Calculated properties

Calculations on orthorhombic YNb₂Ru₅B₂ [Cmmm] with r2SCAN meta-GGA yield an interband ε2 at 3 eV of 28 and an interband ε2 at 5 eV of 13.
With r2SCAN+U shifted to the HSE06 gap, we obtain for spinel cadmium chromite [Fd-3m] a long-wavelength refractive index of 2.09, an ε∞ of 4.36, a refractive index at a wavelength of 589 nm of 2.14, an Abbe number of 27, an energy at which direct absorption first reaches 1 per micrometre of 4.12 eV and a computed optical absorption onset relative to Eg of 0.31 eV. Experimentally, it has an electronic permittivity of 4.6 (cubic spinel, single crystal, infrared reflectivity fit).